Simulation summary

orthorhombic AlGaAs2 in Imm2, (100)-oriented surface, 9.3-Å-thick slab
functional: DFT-HSE06
theoretical minimum direct band gap: 0.511 eV

orthorhombic Zn4SSe2Te in Amm2, Al_Zn defect (next to 2 Se and 2 Te), substitution level 1/16
functional: DFT-r2SCAN
substitution energy E_sub: 0.99 eV

Ca3LaPd4 in P4/mmm, Y substituting for Ca (next to 6 Ca and 8 Pd), 1 in 12
functional: PET-OMAD-S (machine-learned potential)
substitution energy E_sub: -0.71 eV

monoclinic CaSrO4 in C2
functional: HISS
theoretical width of the largest electronic gap close to EF: 6.215 eV
theoretical E_LUMO − E_HOMO: 6.215 eV

rhombohedral ZnGdPO in R-3m, (11-20)-oriented surface, 9.7-Å-thick slab
functional: DFT-r2SCAN
electron affinity: 2.73 eV

filled beta-Mn-type Pt2Mo3N, (001)-oriented surface, 3.4-Å-thick slab
functional: HISS
remark: doubtful: it includes the strain energy of another functional's geometry
surface energy σ: 2.96 J/m²

monoclinic NbLaBa2O6 in P21/c, neutral V_O defect (site 3 of 3), cell size N_atoms = 40
functional: DFT-PBEsol
remark: doubtful: the moment doesn't fit the electron count, so bands are partly filled on this k-mesh
net magnetic moment of the simulation cell (spin only): 0.997 Bohr magnetons
maximum site-projected spin moment: 0.084 Bohr magnetons

tetragonal WZrN in P4/nmm, neutral V_Zr defect, 24-site supercell, all Δμ = 0 relative to the elemental phases
functional: DFT-r2SCAN
energy of formation: 2.21 eV

LaAuCuGa2 in Cmme, Li substituting for Au, 1 in 6
functional: MACE-MPA-0 (machine-learned potential)
substitution energy E_sub: 0.36 eV

L12 Ru3Nb
functional: DFT-r2SCAN
volume per atom: 14.5 Å^3/atom

orthorhombic Zr6N2O in Pnnm
functional: HISS
electronic DOS in a window of about ±0.4 eV centered on the Fermi energy: 0.468 states/eV per atom

monoclinic Br2ICl in C2/m
functional: r²SCAN+D3(BJ)
calculated density: 4.082 g/cm^3
average nearest-neighbor distance: 2.529 angstrom
cell parameter a: 17.18 angstrom
unit cell dimension b: 6.736 angstrom
lattice constant c: 4.695 angstrom
lattice parameter β (conventional cell): 105.2 °

monoclinic TiZnSiO5 in Cc, Sb_Si defect, substitution level 1/4
functional: r²SCAN+D3(BJ)
theoretical width of the largest electronic gap close to EF: 1.811 eV
theoretical E_LUMO − E_HOMO: 0.816 eV

CdZnS2 in I-42d
functional: DFT-r2SCAN
elastic tensor component C44: 36.53 GPa
νH: 0.339
longitudinal wave velocity of the polycrystalline aggregate: 4.780 km s⁻¹
polycrystalline transverse sound velocity: 2.359 km s⁻¹
Debye temperature from elastic wave velocities: 280.7 K

rhombohedral AlTi in R-3m, (10-11)-oriented surface, 10.0-Å-thick slab
functional: DFT-r2SCAN
work function φ: 4.21 eV

rhombohedral Bi2AsTe in R-3m, (10-10)-oriented surface, 7.8-Å-thick slab
functional: DFT-HSE06
work function φ: 4.44 eV

MgPt5Pd2 in I4/mmm
functional: SevenNet-0 (machine-learned potential)
heat of formation: -0.30 eV per atom

Ga2Al3BAs6 in Cm, neutral Al interstitial, 72-atom cell, from the pure elements
functional: DFT-r2SCAN
energy of formation: 1.74 eV

tetragonal Ba4SbTe2Cl in I4/mmm, (100)-oriented surface, 6.9-Å-thick slab
functional: N12
remark: doubtful: it includes the strain energy of another functional's geometry
surface energy σ: 0.22 J/m²

tetragonal Hf2N2O in I4/mmm
functional: TPSSh
theoretical bandgap: 2.70 eV

orthorhombic AlInPSb in P2221
functional: vdW-DF-cx
theoretical width of the largest electronic gap close to EF: 0.338 eV
theoretical E_LUMO − E_HOMO: 0.338 eV

tetragonal In3Au4Sb in I4/mmm, neutral Au_Sb defect, 32-site supercell, all Δμ = 0 relative to the elemental phases
functional: PET-MAD-S 1.6 (machine-learned potential)
energy of formation: 0.37 eV

trigonal GaCuTe2 in P3m1, (11-20)-oriented surface, 8.5-Å-thick slab
functional: DFT-PBEsol
surface energy σ: 0.29 J/m²

GdAlO3 in Imma, neutral Gd vacancy, 40-atom cell
functional: HISS
remark: doubtful
theoretical width of the largest electronic gap close to EF: 4.620 eV
theoretical E_LUMO − E_HOMO: 0.578 eV
net magnetic moment of the simulation cell (spin only): 46 Bohr magnetons
maximum site-projected spin moment: 6.940 Bohr magnetons
observed: undoped GdAlO3 (Pnma): optical gap = 7.08 eV (host exciton energy)

orthorhombic FeLi2Br4 in Cmmm, Cu_Fe defect, substitution level 1/4
functional: DFT-PBEsol
remark: doubtful
theoretical width of the largest electronic gap close to EF: 0.457 eV

tetragonal Al3Ga2InP6 in P-4m2, Ni_Ga defect, substitution level 1/4
functional: DFT-r2SCAN
cell parameter a: 3.934 angstrom
lattice constant c: 16.15 angstrom
⟨dNN⟩ (dopant site, 4-fold coordination): 2.205 angstrom
change in average atomic volume: -2.017 %

rhombohedral Zn6MgSe5Te2 in R3m
functional: DFT-PBEsol
theoretical width of the largest electronic gap close to EF: 0.217 eV
theoretical E_LUMO − E_HOMO: 0.217 eV

triclinic Ga4In3As2Sb5 in P1, neutral V_Sb defect (site 3 of 5), cell size N_atoms = 28
functional: DFT-HSE06
theoretical E_LUMO − E_HOMO: 0.000 eV

tetragonal CoRhSrSi2 in I-4m2, (100)-oriented surface, 8.0-Å-thick slab
functional: DFT-r2SCAN
average nearest-neighbor distance: 2.409 angstrom
height difference between the highest and lowest nuclei in the film: 6.540 angstrom
minimum distance between any two atoms: 2.179 angstrom

orthorhombic MnCrSb2O8 in Cmmm, (010)-oriented surface, 9.9-Å-thick slab
functional: DFT-PBEsol
remark: not the ground state
magnetic moment: 0.57 μB per atom

Sc2PdCu2, (110) film, about 12 Å thick (on the ordered crystal's own axes), with Ag for the outermost Cu
functional: HSE12
theoretical bandgap: 0.00 eV

monoclinic Ag6Pd2Pt in C2/m, (100)-oriented surface, 12.7-Å-thick slab
functional: DFT-HSE06
work function φ: 4.21 eV